How well do first-principles methods describe LuAuSi (P-6m2)?

Lattice constant c: lab: 7.151 Å (single crystal, single-crystal diffractometry) | calculated: r2SCAN 7.184 Å
Lattice constant a: lab: 4.267 Å (single crystal, single-crystal diffractometry) | calculated: r2SCAN 4.281 Å
Volume: lab: 18.79 Å³/atom (diffraction) | calculated: PBE 19.32 Å³/atom; PBEsol 18.52 Å³/atom; r2SCAN 18.99 Å³/atom; MS0 18.45 Å³/atom; r2SCAN+rVV10 18.75 Å³/atom; PET-OMat-S (machine-learned potential) 19.21 Å³/atom